Computed values

compound; symmetry; system; expt.; method; remark; electron affinity (EA) [eV]
ZrO2; -; (100) film, about 9 Å thick, with Sn for the outermost Zr; -; DFT (PBE); -; 5.18
theta-aluminium oxide(100) surface; -; 17.4 Å thick; Al2O3 (phase not stated): electron affinity 1.92 eV; DFT (PBEsol); -; 2.67
indium(III) antimonide(110) surface; -; 4.6 Å thick; electron affinity 4.59 eV (single crystal, (110) face, photoelectric threshold minus gap); RPBE; -; 3.29
ZnSiN2; R-3m; (11-20) surface, 8.5 Å film; -; DFT (PBE); -; 4.08
orthorhombic tantalum(V) oxide(010) surface; Cmmm; 19.5 Å thick; Ta2O5 (phase not stated): electron affinity 3.3 eV; PW91; -; 4.71
ZnMg2Cl6; -; 2D sheet; -; HSE06@PBE; -; 2.78
w-BN; P63mc; (10-10) surface, 4.4 Å film; BN (cubic, F-43m): electron affinity -0.3 eV; DFT (PBEsol); -; 1.36
rutile germanium oxide(100) surface; P42/mnm; 6.6 Å thick; -; DFT (PBE); -; 5.95
chernovite (yttrium orthoarsenate); -; (110) facet, 10.0 Å thick; -; HSE06@PBE; -; 3.37
reidite (zirconium orthosilicate); I41/a; (001) facet, 10.5 Å thick; -; DFT (PBE); -; 3.30
wurtzite gallium(III) arsenide(11-20) surface; -; 6.0 Å thick; GaAs (F-43m): electron affinity 4.07 eV (300 K); PBE+D3; -; 4.46
h-tungstic oxide(11-20) surface; P6/mmm; 12.4 Å thick; WO3 (P21/c): electron affinity 6.4 eV; DFT (r2SCAN); -; 6.28
portlandite CaH2O2; -; 2D sheet, number of layers: 1; -; vdW-DF-cx; -; 0.89
Mo3SeS5; -; sheet; -; PW91; doubtful; 4.44
2H-indium(III) arsenide(10-10) surface; -; 18.7 Å thick; InAs (F-43m): electron affinity 4.9 eV; PBE0+D3(BJ); -; 3.96
diamond cubic Si; Fd-3m; (001) surface, 9.5 Å film, hydrogen-capped; -; WC; -; 3.74